β-gallium selenide, -2% uniaxial strain along [11-20] | GLLB-SC | calculated energy gap: 2.11 eV [measured: unstrained GaSe (P63/mmc): band gap = 2.0 eV]
C3H9ClSn [No. 11] | r²SCANh | calculated energy gap: 5.91 eV
pyrite-type manganese ditelluride | SCAN+rVV10 | calculated energy gap: 0.00 eV
InAlSbAs [No. 25] | HSE06@PBE | calculated energy gap: 0.71 eV
Nb8Au [No. 139], -1% biaxial strain in the (001) plane | HSE06 | calculated energy gap: 0.00 eV
C2H6Br5SeTa [No. 36], at 1 GPa | vdW-DF-cx | calculated energy gap: 1.83 eV
Nb2RuMo [No. 123] | HSE06 | calculated energy gap: 0.00 eV
CdSnHg4Zn2Te8 [No. 8] | HSE06 | calculated energy gap: 0.62 eV
KScBi2O6 [No. 146], R3 order with 38% unlike pairs | HSE06 | calculated energy gap: 2.14 eV
Fe3Ir5 [No. 10] | BEEF-vdW | calculated energy gap: 0.00 eV
BiCrCl6 [No. 5], spins 120° spiral | LDA | calculated energy gap: 1.51 eV
CsTlAg2Br4 [No. 23] | r2SCAN | calculated energy gap: 2.59 eV
ZrPo [No. 194], +1.5% uniaxial strain along [1-100], other dimensions held | r2SCAN | calculated energy gap: 0.00 eV
GaSeCl [No. 59] | r²SCAN50 | calculated energy gap: 3.62 eV
Hf2CrSi2 [C2/m], spins alternating (010) planes | MS1 | calculated energy gap: 0.00 eV
orthorhombic lanthanum indate [No. 62], +1.2% biaxial strain in the (001) plane | r2SCAN | calculated energy gap: 3.38 eV
AlAsSSe3 [P1] | r2SCAN | calculated energy gap: 1.21 eV
ZrIr6Al [P4/mmm] | BLYP | calculated energy gap: 0.00 eV
Cs2CdSnTeSe3 [No. 36] | TASK | calculated energy gap: 2.58 eV
C2ClNO [No. 2] | evGW0@r²SCAN | calculated energy gap: 7.23 eV
LaNiAs [No. 194], on the lattice of LaNiSb | PBEsol | calculated energy gap: 0.00 eV
Hf2TiV2Se10 [P-3m1] | HISS | calculated energy gap: 0.00 eV
Ti3Pb5 [Pmmm] | PBEsol | calculated energy gap: 0.00 eV
HfPtS3Te [No. 156], on the lattice of HfSnS3Te | HSE06 | calculated energy gap: 1.11 eV
TaMnSe5 [No. 11] | HSE12s (remark: not the ground state) | calculated energy gap: 0.00 eV
BaZrS4 [No. 15], on the lattice of BaTiS4 | PBEsol | calculated energy gap: 1.52 eV
CTe2 [R-3m] | LDA | calculated energy gap: 0.20 eV
Cd3HgS4 [No. 38] | HSE06 | calculated energy gap: 1.58 eV
TiPdSi [Pnma] | HSE03 | calculated energy gap: 0.00 eV
HfNb6P4 [No. 187] | PBEsol+DMFT | calculated energy gap: 0.00 eV
CoPt3Cu4 [No. 12] | HSE06 | calculated energy gap: 0.00 eV
PtNi2Ge4 [No. 166] | PBEsol+DMFT | calculated energy gap: 0.00 eV